DFT results

Compound & Space group & Functional & Remark & Formation energy [eV atom⁻¹] & experiment \\
\hline
chalcopyrite copper indium diselenide & I-42d, no. 122 & RPBE & - & -0.41 & formation enthalpy = -200 kJ/mol \\
Heusler Co2TiSn & Fm-3m & revPBE+D3 & - & -0.46 & formation enthalpy = -154 kJ/mol (powder, 298 K, high-temperature direct synthesis calorimetry) \\
CdI2-type magnesium iodide & - & revPBE & it relaxed far from the starting structure & -1.06 & formation enthalpy = -87.5 kcal/mol (298 K) \\
A15 niobium-germanium & - & revPBE & - & -0.28 & - \\
cuprostibite (dicopper antimonide) & - & r2SCAN+D4 & - & 0.03 & formation enthalpy = -2.74 kcal/mol (298 K) \\
α-KLuW & - & MS2 & - & -2.56 & - \\
claudetite (arsenic(III) oxide) & - & r²SCAN & - & -1.26 & formation enthalpy = -312.8 kcal/mol for As4O6 (monoclinic, 298 K) \\
chalcopyrite copper aluminium diselenide & - & DFT-LDA & - & -0.62 & - \\
delta-erbium sesquisulfide & P2$_1$/m, no. 11 & rev-vdW-DF2 & - & -2.18 & - \\
V$_5$Ge$_3$ & I4/mcm, no. 140 & LAK & - & -0.37 & formation enthalpy = -331.8 kJ/mol (tetragonal, 298 K) \\
C14 LaOs$_2$ & - & optB86b-vdW & - & -0.07 & - \\
O'3-sodium nickelate & - & vdW-DF3-opt2 & - & -1.29 & - \\
barium yttrium tantalate & Fm-3m, no. 225 & HSE06, corrected for spin-orbit coupling & - & -3.29 & - \\
tantalum nickel sulfide & Cmcm, no. 63 & PBE+D3 & - & -0.96 & - \\
Cs2Cd3Te4 & Ibam & HSEsol & - & -0.83 & - \\
Rb3Nb2AsSe11 & Cc & GGA-PBE & - & -0.75 & - \\
CoPt3 & Pm-3m & vdW-DF3-opt2 & - & -0.05 & - \\
Re$_2$C & P6$_3$/mmc, no. 194 & DFT-LDA & - & -0.12 & - \\
LaAu & Pnma, no. 62 & r2SCANh & - & -0.91 & - \\
Cu2NiSn & Fm-3m & PBE0 & - & 0.01 & Cu2NiSn (alloy, Fm-3m): formation enthalpy = -56.39 kJ/mol (298 K, tin solution drop calorimetry) \\
AlB2-type scandium diboride & - & HSE & - & -0.89 & formation enthalpy = -1.06 eV/atom (298 K, solute-solvent drop calorimetry) \\
lithium cesium sulfate & Pnma, no. 62 & optB86b-vdW & - & -2.01 & - \\
K2AgIn3Se6 & C2/c & r2SCANh & - & -0.97 & - \\
CsCl-type LaAg & - & B3LYP & - & -0.36 & - \\